Simulation summary

[DFT (PBEsol)] calcium carbide (CaC₂) (space group I4/mmm), (0 0 1) surface plane, 12.7 Å thick: surface formation energy = 0.7 J/m²
[DFT (PBE)] AuAl (space group P2₁/m): cell volume per atom = 18 Å³/atom
[DFT (PBEsol)] gamma-lithium aluminate, magnesium substituting for lithium (MgLi), Mg doping level: 12.5%: calculated largest energy gap near the Fermi level = 4.193 eV, calculated gap between the highest occupied and lowest unoccupied levels = 0.000 eV
[DFT (PBEsol)] WMoSi₄(1 1 0) surface (space group Cmme), 5.9 Å thick: mean nearest-neighbor separation = 2.424 angstrom, extent of the slab's atomic coordinates along the surface normal = 5.362 angstrom, minimum atomic pair distance r_min = 2.332 angstrom
[DFT (PBE)] nickel(II) sulfide (NiS), 2D form: workfunction = 4.9 eV
[vdW-DF-cx] PdSn₄(0 0 1) surface (space group Ccce), 6.4 Å thick: DOS within ~0.2 eV of EF = 0.469 states/eV per atom
[PBEsol+D3(BJ)] MgZnO₂(11-20) surface (space group P3m1), 9.8 Å thick: ionisation energy = 5.6 eV
[GLLB-SC] SnGeSSe (space group Pm), sheet, 2 layers: calculated minimum direct energy gap = 1.867 eV
[HSE06@PBE] GaAlAs₂, (11-20) thin film, ~8 Å thick ({110} of the parent cubic lattice), outermost As replaced by P: electron affinity (EA) = 4.0 eV
[r2SCAN meta-GGA] MoRu₇ (space group Cmm2), neutral molybdenum monovacancy (VMo), supercell of 32 atoms: DOS within ~0.4 eV of EF = 0.853 states/eV per atom
[PET-OMAD-S (machine-learned potential)] CaMgTe2 (space group P3m1): bulk modulus K = 27 GPa
[DFT-LDA] VNbO₄ (space group Imm2), neutral oxygen monovacancy (v(O)) (next to 1 Nb and 2 V), supercell of 24 atoms: DOS within ~0.4 eV of EF = 0.413 states/eV per atom, spin polarization around the Fermi energy = 52.38 %, total spin magnetic moment of the cell = 7.645 μB, maximum local spin moment = 1.479 μB
[DFT (PBEsol)] D022 NbPd₃ (space group I4/mmm): cell parameter a = 3.876 angstrom, lattice constant c = 7.959 angstrom [measured: a = 3.87, c = 7.96 Å (diffraction)]
[r2SCAN meta-GGA] SnZnSi₂O₆(0 0 1) surface (space group C2/c), 7.7 Å thick: calculated minimum direct energy gap = 3.258 eV
[WC] TiSiC₂ (space group P3m1), phosphorus substituting for carbon (PC) (site 2 of 6), 1 out of 18: calculated largest energy gap near the Fermi level = 0.620 eV, calculated gap between the highest occupied and lowest unoccupied levels = 0.000 eV
[PET-MAD-S 1.6 (machine-learned potential)] V₃Bi₂ (space group R-3m): cell volume per atom = 19 Å³/atom